DFT results

MnBaSbF [P4/nmm, No. 129] | r2SCAN+rVV10 | calculated energy gap 1.1 eV
HgAgSI [Pna2$_{1}$, No. 33] | r2SCAN+rVV10 | m*$_{DOS}$,e 0.31 m_0 | lightest principal electron mass 0.23 m_0 | electron effective mass in the heaviest direction 0.37 m_0 | splitting between the lowest and next conduction bands at the conduction band minimum 1.15 eV | density of states effective mass of holes m$_{dh}$ 3.37 m_0 | m$_{h}$* along the lightest direction 0.88 m_0
Cu$_{3}$K$_{3}$P$_{2}$ [R-3m, No. 166] | HSE06 | net magnetic moment μ 0.0 Bohr magnetons per atom
Yb2Ge [Fm-3m] | the free ion's multiplets | effective paramagnetic moment μ$_{eff}$ of the isolated f-electron ion at 300 K 0.00 μ_B
KB$_{2}$F$_{7}$ [Pc, No. 7] | r2SCAN+rVV10 | E$_{form}$ -3.2 eV/atom
SnNa$_{3}$Sb$_{2}$ [Cmmm, No. 65] | r2SCAN+rVV10 | cell volume per atom 25 Å^3/atom
NiTaB$_{2}$ [Pnma, No. 62], (201) slab, spin-restricted | r2SCAN | surface formation energy 3.1 J/m^2
PaY$_{2}$BH$_{4}$ [R3m, No. 160] | r2SCAN | calculated energy gap 0.0 eV
AgPd$_{3}$H [Pm-3m, No. 221] | PBE | mass density 10.77 g cm⁻³ | decomposition energy ΔE$_{d}$ (compound minus competing phases) -16 meV atom⁻¹ | atomisation energy per atom 3.26 eV/atom | DOS at the Fermi level 0.79 per eV per atom
CsIF$_{2}$ [R-3m, No. 166] | r2SCAN+rVV10 | E$_{form}$ -2.0 eV/atom
BiTlHg [P3m1, No. 156] | PBEsol | cell volume per atom 28 Å^3/atom
niobium triiodide [P6$_{3}$/mcm, No. 193] | r2SCAN+D4 | cell volume per atom 38 Å^3/atom
SrPdN [P42/mmc] | r2SCAN+rVV10 | mass density 6.23 g cm⁻³ | decomposition energy ΔE$_{d}$ (compound minus competing phases) 51 meV atom⁻¹ | atomisation energy per atom 4.35 eV/atom | DOS at the Fermi level 0.39 per eV per atom
PdMgP [P-62m, No. 189] | r2SCAN | E$_{form}$ -0.7 eV/atom
cristobalite-like boron phosphate | r2SCAN+rVV10 | net magnetic moment μ 0.0 Bohr magnetons per atom
AgYTe$_{2}$ [P-42$_{1}$m, No. 113] | r2SCAN+rVV10 | minimum optical phonon frequency at q = 0 40 1/cm | highest phonon frequency 197 1/cm
TiRbBO$_{4}$ [P31m, No. 157], temperature: 300 | Boltzmann equation in PET-MAD, on a structure that the potential relaxed and DFT didn't | average lattice thermal conductivity at 300 K from the Boltzmann transport equation with a machine-learned potential 2.38 W/(m K) | lattice contribution to the thermal conductivity at 300 K, maximum over all directions (Boltzmann transport, machine-learnt potential) 2.92 W/(m K) | lattice contribution to the thermal conductivity at 300 K, minimized over direction (Boltzmann equation, ML interatomic potential) 2.11 W/(m K) | MLIP-based Boltzmann-transport lattice thermal conductivity anisotropy (highest/lowest direction) at 300 K 1.38 | average lattice thermal conductivity without isotope scattering at 300 K from the Boltzmann transport equation with a machine-learned interatomic potential 2.41 W/(m K) | MLIP-BTE average phonon linewidth normalized by frequency at 300 K 3.1 %
divanadium hydride [Pn-3m, No. 224] | r2SCAN | calculated energy gap 0.0 eV [measured: VH0.5 (alloy): band gap 0 eV (a metal, no gap)]
SbTe [P-3m1] | rev-vdW-DF2 | cell volume per atom 32 Å^3/atom
ZnMg$_{2}$As$_{2}$ [P3m1, No. 156] | a calculation of effective masses (r2SCAN on HSE06's structure, without spin-orbit coupling) | m$_{h}$* along the lightest direction 0.15 m_0 | maximum eigenvalue of the hole effective-mass tensor 1.35 m_0 | separation ΔE between the top valence band and the next lower band at the hole band edge 0.15 eV | minimum energy separation to the next conduction band for states near the CBM 1.10 eV | smallest energy separation to the next band among states near the valence band maximum 0.06 eV | larger of the average electron and hole effective masses in r2SCAN 0.38 m_0
Sn$_{3}$BaS$_{4}$ [R3m, No. 160] | DD-RSH-CAM with spin-orbit coupling | calculated energy gap 0.7 eV
CuNaTe [P2$_{1}$/m, No. 11] | r2SCAN+rVV10 | cell volume per atom 22 Å^3/atom [measured: CuNaTe (P4/nmm): volume 22.73 Å³/atom (diffraction)]
BaSrTi2O6 [Cm] | r2SCAN | largest squared coupling factor of the thickness-shear mode 77.4 % | maximum effective transverse piezoelectric coefficient e$_{31}$,f 15.18 C/m2 | maximum energy harvesting figure of merit e$_{31}$,f²/ε 101.0 GPa
CIPS (CuInP2S6) [Cc] | r2SCAN | electronic part of the relative permittivity (ε$_{el}$) 6.44
NaICl4 [P4/mcc] | r2SCAN | calculated energy gap 1.9 eV
AlBePd$_{2}$ [Fm-3m, No. 225], wavelength: 633, thickness: 10 | PBEsol | b* 25 | CIE 1976 a,b chroma 26 | solar-weighted absorptance of a planar surface 25 % | daylight transmittance at a film thickness of 10 nm 58 % | photon-energy span of the hyperbolic band 0.00 eV | absolute reflectance anisotropy between polarizations at 633 nm 0 points
Th3Ru [I-42m] | r2SCAN | net magnetic moment μ 0.0 Bohr magnetons per atom
GaSiP [P3m1] | r2SCAN | E$_{form}$ -0.3 eV/atom
YbAu2In [Fm-3m] | r2SCAN | net magnetic moment μ 0.0 Bohr magnetons per atom
chromia [Ia-3, No. 206] | r2SCAN+U | electron effective mass m* 2.17 m_0
InCu$_{3}$ [Fm-3m, No. 225] | r2SCAN | mass density 9.17 g cm⁻³ | decomposition energy ΔE$_{d}$ (compound minus competing phases) 53 meV atom⁻¹ | atomisation energy per atom 3.50 eV/atom | DOS at the Fermi level 0.26 per eV per atom
InBiSe$_{2}$ [P4/mmm, No. 123] | HSE06 | calculated energy gap 0.0 eV